At the GGA-PBEsol level, Pb₂TiZrO₆ (#38) shows a density of 8.033 g/cm³, a mean distance to the nearest neighbour of 2.034 Å, a lattice constant a of 4.012 Å, a lattice constant b of 7.996 Å, a lattice constant c of 8.372 Å and a mean distance from the Zr site to its 6 nearest neighbours of 2.090 Å.
According to PBE+rVV10L, an isolated sheet of CuNi₂I₆ has a largest spin moment on one atom of 1.144 μB.
According to GGA-PBEsol, α-B (#166) has a volume of 7 Å³ per atom. In experiments on it, the volume is 7.32 Å³/atom (diffraction).
According to GGA-PBEsol, WMoO₄ (#113) has a formation energy of -2.0 eV per atom.
At the PET-OMat-S (machine-learned potential) level, Cs₂SnI₆ double perovskite shows a formation energy of -1.1 eV per atom.
At the GGA-PBE level, CsLuS₂O₈ (#12) shows a static dielectric constant of 7.
At the GGA-PBEsol level, spinel CuV₂S₄ (external pressure of 6 GPa) shows a lattice constant a of 9.496 Å, a density of 4.556 g/cm³, a mean distance to the nearest neighbour of 2.188 Å, a shortest distance from V to its first shell of neighbours of 2.332 Å, a longest distance from V to its first shell of neighbours of 2.332 Å and a change in volume of -7.254 %. When CuV2S4 (spinel, Fd-3m) at ambient pressure is measured, a = 9.824 Å and the density is 4.12 g/cm³ (X-ray density).
At the GGA-PBE level, NaAlH₄ (#88) ((001) biaxial strain, ε = -3%) shows a strain normal to the (001) plane of 2.144 %.
According to GGA-PBE, W₂PtNi (#47) ((001) biaxial strain, ε = +0.5%) has a lowest optical phonon at the zone centre (negative if imaginary) of 79.63 cm⁻¹.
At the GGA-PBE level, α-quartz BeF₂ (#152) (under +0.75% shear between [112̄0] and [0001]) (remark: doubtful) shows a hole mass (harmonic mean over directions) of 7.393 m_e.
According to GGA-PBE, RhCo (P-6m2) (-1% biaxial strain in the (0001) plane) has a volume of 13 Å³ per atom.
According to HSE06@PBE, Ge2SSe3 (C2) (+1% biaxial strain in the (100) plane) has a calculated smallest direct gap of 2.717 eV.
According to DFT-LDA, cubic ZrN has a volume of 12 Å³ per atom. In the lab, ZrN (Fm-3m) shows a volume of 11.99 Å³/atom (diffraction).
According to GGA-PBE, K₂NaAsCl₆ (#225) (external pressure of 1 GPa) has a volume of 27 Å³ per atom.
At the GGA-PBEsol level, Mg₃Cd₅S₇Se (#156) shows a mean electron effective mass of 0.16 electron masses.
According to GW (G₀W₀@PBE), cubic perovskite RbPbCl3 (Pm-3m) (at 2 GPa) has a calculated smallest direct gap of 2.965 eV.
At the GGA-PBEsol level, AuCoAs (#189) (external pressure of 5 GPa) shows a lattice constant a of 7.211 Å, a lattice constant c of 2.889 Å, a density of 12.67 g/cm³, a mean distance to the nearest neighbour of 2.517 Å, a longest distance from Co to its first shell of neighbours of 2.889 Å and a change in volume of -3.343 %.
At the r²SCAN level, Zn₃SeTe₂ (#156) ((0001) biaxial strain, ε = +2%) shows a hole mass (harmonic mean over directions) of 0.298 m_e, an energy relative to the unstrained cell of 6.805 meV/atom and a mean in-plane stress, positive in tension of 2.065 GPa.
At the Stillinger-Weber (force field) level, HgZn₃Se₄ (#8) shows a shear modulus (Hill average) of 27.29 GPa, a Young's modulus (Hill average) of 72.10 GPa, a Poisson's ratio (Hill average) of 0.321, a longitudinal speed of sound in a polycrystal of 4.098 km/s, a transverse speed of sound in a polycrystal of 2.104 km/s and an elastic Debye temperature of 243.3 K.
At the SevenNet-l3i5 (machine-learned potential) level, KLaNb2O6 (P4/mmm) shows a bulk modulus of 167 GPa.
At the GGA-PBE level, an isolated sheet of Sb₂Te₃ (biaxial in-plane strain ε = -1.5%) shows an ionization potential of 5.0 eV.
At the MS2 level, AsSe (#225) (using the AsTe cell parameters) (remark: doubtful) shows a density of states within about 0.2 eV of the Fermi level of 0.791 states/eV per atom and a mean Fermi velocity of 10.95 10⁵ m/s.
At the DFT-LDA level, an isolated sheet of ZrPtS₂Se₂ (biaxial in-plane strain ε = +0.75%) (remark: doubtful) shows an ionization potential of 5.7 eV.
According to GGA-PBE, B₄AlSbAs₄ (#8) (remark: doubtful) has a mean electron effective mass of 0.52 electron masses.